the tetragonal NbO$_4$V (100) surface [I$\bar{4}$m2, #119] (film thickness 7.8 Å) was studied in PBEsol, where its electron work function equals 4.48 eV. The (11-20) surface of Pb2CGe [R3m] (4.0 Å film) was studied in r²SCAN+SOC, where its ionization potential equals 4.53 eV. Within PBEsol, Ru3Pd [Pm-3m] is found to have a mixing enthalpy (reference states: Pd and Ru, both in space group Fm$\bar{3}$m) of 154.7 meV per atom, a polycrystalline Poisson's ratio ν (Hill average) of 0.256, a speed of sound (longitudinal, polycrystalline) of 6.627 km/s, a shear sound speed (polycrystalline) of 3.793 km/s and an elastic-constant Debye temperature T$_D$ of 525.5 K. Within PBEsol, triclinic CsOTl [P$\bar{1}$, #2] is found to have an atomic volume of 27.5 Å³/atom. monoclinic As$_4$Ge$_2$Sr$_3$ [P2$_1$/c, #14] was studied in PET-MAD-S 1.6 (machine-learned potential), where its E$_{form}$ equals -0.96 eV atom⁻¹. Within PBEsol, the rhombohedral ordered Mg$_{0.75}$Zn$_{0.25}$O (11$\bar{2}$0) surface [R$\bar{3}$m, #166] (film thickness 4.5 Å) is found to have an average distance from each atom to its closest neighbor of 2.033 Å, a film thickness measured between the outermost atomic centers of 2.932 Å and a shortest nearest-neighbor distance of 1.981 Å. Within PBE, trigonal Ag$_5$Co$_3$PdSn$_3$ [P3m1, #156] (remark: doubtful: it includes the strain energy of another functional's geometry) is found to have a mixing energy relative to Co$_4$Ag$_5$Sn$_3$ and Pd$_4$Ag$_5$Sn$_3$ in the P3m1 structure of 13.51 meV per atom. Within PBEsol, a neutral Nb self-interstitial in tetragonal Nb$_5$Se$_4$ [I4/m, #87] (in the selenium-rich limit, using a cell of 27 atoms) is found to have an energy of formation of 4.06 eV. the monoclinic Ag$_2$Al$_3$ (001) surface [C2/m, #12] (film thickness 10.0 Å) was studied in PBE, where its electron work function equals 4.15 eV. Within PBEsol, a slab model of the (001) surface of BiSn (≈10 Å thick, Sn → Ga substitution at the outermost Sn sites) is found to have an average distance from each atom to its closest neighbor of 2.948 Å, a thickness d from the bottommost to the topmost atom of 7.123 Å and a minimum distance d$_{min}$ from a substitution site to any atom in the rest of the slab of 2.847 Å. A neutral Si vacancy (next to 2 Ni, 4 Pt and 4 Si) in PtNiSi2 [Pm] (24-atom cell, from the pure elements) was studied in PBEsol, where its energy of formation equals 1.02 eV. Within revPBE, the B2 nickel monoaluminide (110) surface (film thickness 10.2 Å) is found to have an electron work function of 4.67 eV. Measurements on it find a work function of 4.81 eV (CsCl structure (B2), (110) face, photoemission low-energy cutoff). Within PBEsol, orthorhombic AgAl$_6$Nb$_4$Si$_3$Zn$_2$ [Pmm2, #25] (remark: doubtful: the cell and its end members may not have kept one structure) is found to have a mixing energy relative to Nb$_4$Zn$_3$Al$_6$Si$_3$ and Nb$_4$Ag$_3$Al$_6$Si$_3$ in the Pmm2 structure of 24.34 meV per atom. orthorhombic NbO$_8$Ti$_2$V [C222, #21] was studied in MS2, where its net spin moment equals 0.17 μ_B/atom. Within r2SCAN, triclinic ordered PbSe$_{0.5}$Te$_{0.5}$ [P$\bar{1}$, #2] is found to have a calculated largest energy gap near the Fermi level of 0.751 eV and a calculated electronic gap between occupied and empty levels of 0.751 eV. As measured, PbSe0.5Te0.5 (alloy, Fm-3m) has a band gap of 0.3 eV (300 K, optical gap). Nb-site Ta in tetragonal Al$_5$CuNbTi [P4/mmm, #123] (1 out of 4) was studied in optB88-vdW, where its electronic density of states near the Fermi level (within about 0.4 eV) equals 0.691 states/eV per atom. triclinic As$_2$GaIn$_5$P$_4$ [P1, #1] was studied in PBE+D3, where its orientationally averaged effective hole mass (harmonic average) equals 0.114 mₑ. monoclinic ordered Ga$_{0.75}$Al$_{0.25}$As [Cm, #8] was studied in PBE, where its E$_{form}$ equals -0.37 eV atom⁻¹. Within PET-OMat-S (machine-learned potential), As substituting for S (next to 3 Hg and 1 Zn) in HgZn5S3Se3 [P3m1] (1 in 9) is found to have a ΔE$_{sub}$ of 1.43 eV. A neutral Te vacancy (next to 6 Ge) in Ge2SbGaTe5 [P3m1] (36-atom cell) was studied in PBE, where its electronic density of states near the Fermi level (within about 0.4 eV) equals 0.316 states/eV per atom. monoclinic Ge$_2$HfO$_8$Zr [P2, #3] was studied in PBE (remark: doubtful), where its orientationally averaged effective hole mass (harmonic average) equals 3.288 mₑ. The (001) surface of FePtSi2 [P21] (9.4 Å film) was studied in WC (remark: doubtful: it includes the strain energy of another functional's geometry), where its surface formation energy equals 1.96 J/m^2. S-site Bi (next to 4 Zn) in tetragonal ordered Hg$_{0.25}$Zn$_{0.75}$S [P$\bar{4}$m2, #115] (1 in every 16, with +1.2% equibiaxial strain parallel to (001) in the ordered crystal's frame) was studied in PBE+D3(BJ) (remark: doubtful), where its total magnetization of the cell equals 0.333 Bohr magnetons and its maximum spin magnetic moment on a single atom equals 0.177 Bohr magnetons. An atomically thin sheet of orthorhombic ordered W$_{0.5}$Mo$_{0.5}$Se$_2$ [Pmma, #51] (1 monolayer) was studied in r²SCAN+D3(BJ), where its ionization potential equals 5.43 eV.